Within DFT (PBE), BeCo2O3 [Imm2] (-2% biaxial strain in the (001) plane) is found to have a max. atomic spin moment ms of 2.208 μB, a strain energy Es of 3.668 meV per atom and an average in-plane stress (σxx + σyy)/2 (tensile > 0) of -2.782 GPa. Within HSEsol, Mn4O3S3 [R32] (under biaxial strain of +3% in the (0001) plane, other dimensions fixed) is found to have a max. atomic spin moment ms of 4.486 μB. Within DFT (PBE), KCoO2 [I-4] (-0.75% (001) biaxial strain) is found to have a max. atomic spin moment ms of 2.174 μB, a strain energy Es of 0.405 meV per atom and an average in-plane stress (σxx + σyy)/2 (tensile > 0) of -0.513 GPa. Within DFT (PBE), ScBi2FeO6 [R3] is found to have a max. atomic spin moment ms of 3.880 μB. Zr3Fe3C [Fd-3m] was studied in DFT (PBE), where its max. atomic spin moment ms equals 2.120 μB. Within PBE+U, GeV2O4 [I212121] is found to have a max. atomic spin moment ms of 2.670 μB. pyrochlore Y2Mn2O7 (FM state) was studied in DFT (PBEsol), where its max. atomic spin moment ms equals 2.482 μB. Within PBE+U, LiMn8O16 [P1] is found to have a max. atomic spin moment ms of 3.910 μB. RuTiO4 [Cmmm] was studied in HSE06 hybrid DFT, where its max. atomic spin moment ms equals 1.217 μB. NaNdS2 [R-3m] (+1% (0001) biaxial strain) was studied in r2SCAN+D3(BJ)-ATM, where its max. atomic spin moment ms equals 3.003 μB, its strain energy Es equals 1.628 meV per atom and its average in-plane stress (σxx + σyy)/2 (tensile > 0) equals 1.085 GPa. Measurements on NiWO4 (P2/c) find an ordered moment of 2.25 μB (single crystal, for Ni, single-crystal neutron diffraction). wolframite-type nickel tungsten oxide was studied in HSE06 hybrid DFT, where its max. atomic spin moment ms equals 1.729 μB. Gd2ScAlO6 [P4/mmm] was studied in DFT (PBE), where its max. atomic spin moment ms equals 6.765 μB. TiCr2Ge6 [C222] (-4.5% (001) biaxial strain) was studied in DFT (PBE), where its max. atomic spin moment ms equals 0.952 μB, its strain energy Es equals 59.85 meV per atom and its average in-plane stress (σxx + σyy)/2 (tensile > 0) equals -15.63 GPa. Experiment gives unstrained MnBi2Te4 (R-3m) an ordered moment of 4.04 μB (for Mn, 10 K, neutron powder diffraction). MnBi2Te4 [R-3m] (under biaxial strain of +3% in the (0001) plane, other dimensions fixed) was studied in rev-vdW-DF2, where its max. atomic spin moment ms equals 4.210 μB, its strain energy Es equals 14.51 meV per atom and its average in-plane stress (σxx + σyy)/2 (tensile > 0) equals 2.350 GPa. Within r2SCAN meta-GGA, Cr4B6O15 [P1] is found to have a max. atomic spin moment ms of 2.860 μB. Ni6Au6Ga3Al [P-6m2] was studied in DFT (PBE), where its max. atomic spin moment ms equals 0.000 μB. Within r2SCAN meta-GGA, Ce2NAs [P3m1] is found to have a max. atomic spin moment ms of 0.877 μB. Within PBE+U, AgCoHfF7 [Cmcm] is found to have a max. atomic spin moment ms of 2.800 μB. AgCoAlF6 [P321] was studied in r2SCAN meta-GGA, where its max. atomic spin moment ms equals 2.790 μB. FeNiHf2O6 [R3] (under biaxial strain of +4.5% in the (0001) plane, other dimensions fixed) was studied in DFT (PBEsol), where its max. atomic spin moment ms equals 3.709 μB and its average in-plane stress (σxx + σyy)/2 (tensile > 0) equals 17.51 GPa. Within r2SCAN meta-GGA, Li2Fe3TeO8 [P6_3mc] (+4.5% (0001) biaxial strain) is found to have a max. atomic spin moment ms of 4.032 μB. Within PBE+U, LiCu3Mn2F12 [Cmmm] is found to have a max. atomic spin moment ms of 4.460 μB. Within PBE+U, RbCaV3O9 [P-6c2] is found to have a max. atomic spin moment ms of 0.000 μB. Within revTPSS, MnGeSb2TeSe4 [Cm] is found to have a max. atomic spin moment ms of 4.285 μB. Within DFT (PBE), W7Fe6B8 [P2/m] is found to have a max. atomic spin moment ms of 1.340 μB. FeTlOF3 [P2_1] was studied in r2SCAN meta-GGA, where its max. atomic spin moment ms equals 4.080 μB. Within LDA+U, CrFeO3 [R3c] (-1% (0001) biaxial strain) is found to have a max. atomic spin moment ms of 4.089 μB. Experimentally, unstrained Ni2SiO4 (Pnma) has an ordered moment of 2.03 μB (for Ni, 2 K, neutron powder diffraction). Within AM05, dinickel orthosilicate spinel (+1.2% (111) biaxial strain) is found to have a max. atomic spin moment ms of 1.548 μB. Experimentally, FeF2 (P42/mnm) has an ordered moment of 4 μB (for Fe, 23 K). rutile iron difluoride [P4_2/mnm] was studied in r2SCAN meta-GGA (remark: not the ground state), where its max. atomic spin moment ms equals 3.629 μB. Within DFT (PBE), MnZrO3 [R-3] is found to have a max. atomic spin moment ms of 4.426 μB. Within PBE+U, Na2Li2VO4 [Cmcm] is found to have a max. atomic spin moment ms of 0.960 μB. La11Mn4In5Ga4 [Cmmm] was studied in DFT (PBE), where its max. atomic spin moment ms equals 3.170 μB.